formula & space group & case & functional & remark & result & experiment \\
\hline
Zn$_2$Sn$_2$GeO$_8$(100) surface & C2/m & 5.2 Å film & MACE-MPA-0 (machine-learned potential) & - & specific surface energy 0.27 J m⁻² & - \\
LaYTaNbO$_8$ & C2 & - & MACE-MPA-0 (machine-learned potential) & - & polycrystalline shear modulus in the Voigt-Reuss-Hill approximation 55.11 GPa; modulus of elasticity (Hill average) 144.6 GPa; Γ-point frequency of the computational cell's topmost phonon branch 768.3 cm-1; excess enthalpy over a mechanical mixture of C2 LaYTa$_2$O$_8$ and C2 LaYNb$_2$O$_8$ 0.321 meV per atom; Poisson's ratio from the Hill-averaged bulk and shear moduli 0.312; polycrystalline longitudinal sound velocity 5.579 km s⁻¹ & - \\
ordered In$_{0.5}$Ga$_{0.5}$N & R3m & neutral gallium vacancy defect (VGa), 28-atom cell & DFT (r2SCAN) & - & average displacement of first-nearest-neighbor atoms away from the defect site 0.318 Å; greatest distance moved by any host atom 0.429 Å & - \\
CoNiGe$_2$Si$_2$ & R$\bar{3}$m & - & PET-OMat-S (machine-learned potential) & - & formation energy per atom -0.28 eV atom⁻¹ & - \\
Cs$_4$BiNbBr$_3$Cl$_9$ & Cm & - & DFT (PBE) & - & formation energy per atom -1.58 eV atom⁻¹ & - \\
Al$_2$O$_3$ & - & film with its surfaces parallel to the (0001) planes, about 13 Å thick, with In for the outermost Al & DFT (PBEsol) & - & avg. NN distance r$_{NN}$ 1.845 Å; separation of the outermost nuclei along the surface normal 11.81 Å; substituent–host nearest-neighbor distance in the film 1.952 Å & - \\
CaFCl & P6$_3$/mmc & - & DFT (PBE) & - & average volume per atom 18.7 Å³/atom & CaFCl (P4/nmm): volume = 17.23 Å³/atom (diffraction) \\
ordered In$_{0.5}$Ga$_{0.5}$ScO$_3$ & Cm & - & DFT (PBEsol) & - & Θ$_D$ (elastic) 443.4 K & - \\
Sb$_2$Se$_3$ & - & ultrathin sheet & DFT (PBE) & - & lattice parameter along the a axis 4.036 Å; b lattice parameter 10.47 Å; separation of the outermost nuclei along the surface normal 5.874 Å & - \\
SrPbO$_3$ & Cmcm & - & DFT (LDA) & - & m$_e$* 0.20 mₑ & - \\
Ga$_2$Al$_2$GeO$_8$(001) surface & C2/m & 15.2 Å film & DFT (LDA) & - & electron affinity χ 5.69 eV & - \\
Co$_2$ZrSi$_2$(100) surface & I4/mmm & 7.4 Å film & DFT (PBE) & doubtful: it includes the strain energy of another functional's geometry & specific surface energy 2.58 J m⁻² & - \\
WSiC$_2$ & Pmn2$_1$ & - & DFT (PBE) & - & density of electronic states g(E) within roughly 0.2 eV on either side of the Fermi level 0.473 states/eV per atom & - \\
TiNbGe4 & F222 & (110) surface, 8.6 Å film & DFT (r2SCAN) & - & density of electronic states g(E) within roughly 0.2 eV on either side of the Fermi level 0.632 states/eV per atom & - \\
Zn$_2$Sn$_3$O$_8$ & P6$_3$mc & neutral tin vacancy defect (VSn), 26-atom cell, from the pure elements & MACE-MPA-0+D3(BJ) (machine-learned potential) & - & formation enthalpy 9.96 eV & - \\
AlZr & P-6m2 & (11-20) surface, 9.2 Å film & vdW-DF & doubtful: it includes the strain energy of another functional's geometry & specific surface energy 1.23 J m⁻² & - \\
Mg$_2$Co$_3$Ni$_3$C$_2$ & P$\bar{4}$m2 & neutral cobalt antisite on the magnesium site (CoMg) (next to 4 Co and 8 Ni), 40-atom cell, from the pure elements & DFT (PBEsol) & - & formation enthalpy 1.97 eV & - \\
ordered In$_{0.5}$Ga$_{0.5}$S & P6$_3$mc & - & PBE+D3(BJ) & - & formation energy per atom -0.64 eV atom⁻¹ & - \\
Tl(0001) surface & P6$_3$/mmc & 8.3 Å film & CHGNet 0.3.0 (machine-learned potential) & - & specific surface energy 0.18 J m⁻² & Tl (phase not stated): mean surface energy = 0.56 J/m² (553 K) \\
Pb$_3$S$_2$Se & P$\bar{1}$ & neutral selenium antisite on the lead site (SePb) (next to 5 S and 1 Se), 36-atom cell & DFT (PBEsol) & doubtful: the moment doesn't fit the electron count, so bands are partly filled on this k-mesh & total spin magnetic moment of the cell 0.667 μ_B; maximum site-projected spin moment 0.164 μ_B & - \\
corundum-type Ti$_2$O$_3$(0001) surface & - & 4.7 Å film & MACE-MPA-0 (machine-learned potential) & - & specific surface energy 1.24 J m⁻² & - \\
anti-CdI2-type Ta$_2$C & - & - & RPBE & - & density of electronic states g(E) within roughly 0.2 eV on either side of the Fermi level 0.234 states/eV per atom; average band velocity magnitude at E$_F$ 4.333 10⁵ m/s & - \\
Mg$_3$Sc & - & film with its surfaces parallel to the (111) planes, about 8 Å thick, with Al for the outermost Mg & DFT (PBEsol) & - & avg. NN distance r$_{NN}$ 3.003 Å; separation of the outermost nuclei along the surface normal 5.018 Å; substituent–host nearest-neighbor distance in the film 2.976 Å & - \\
W$_2$MoS$_6$ & - & neutral sulfur vacancy defect (VS) (next to 2 Mo and 1 W) in a sheet, 27-atom cell, from the pure elements & PET-OMat-S (machine-learned potential) & - & formation enthalpy 2.93 eV & - \\
ordered ZnS$_{0.25}$Se$_{0.5}$Te$_{0.25}$(11$\bar{2}$0) surface & P3m1 & 4.1 Å film & DFT (PBEsol) & doubtful: it includes the strain energy of another functional's geometry & specific surface energy 0.34 J m⁻² & - \\
ordered Sn$_{0.5}$Ge$_{0.5}$ & P3m1 & - & DFT (PBE) & - & density of electronic states g(E) within roughly 0.4 eV on either side of the Fermi level 0.149 states/eV per atom & - \\
VRuO$_4$ & P2$_1$/c & - & DFT (LDA) & - & density of electronic states g(E) within roughly 0.4 eV on either side of the Fermi level 0.839 states/eV per atom & - \\
InBi(100) surface & P4/nmm & 14.9 Å film & DFT (LDA) & doubtful: it includes the strain energy of another functional's geometry & specific surface energy 0.56 J m⁻² & - \\
Sr3Zn6AsP2Sb3 & P31m & - & PET-OMAD-S (machine-learned potential) & - & bulk modulus B$_0$ 54 GPa & - \\
NbVN2 & P-6m2 & - & DFT (PBE) & - & average volume per atom 9.8 Å³/atom & - \\
ZnSiN2 & P3m1 & neutral Si interstitial, under -0.75% of biaxial strain in the (0001) plane (on the ordered crystal's own axes), 36-atom cell, from the pure elements & revPBE+D3(BJ) & doubtful: it includes the strain energy of another functional's geometry & formation enthalpy 3.27 eV & - \\
Au$_2$InSnSb$_2$ & R3m & - & DFT (PBEsol) & - & density of electronic states g(E) within roughly 0.4 eV on either side of the Fermi level 0.415 states/eV per atom & - \\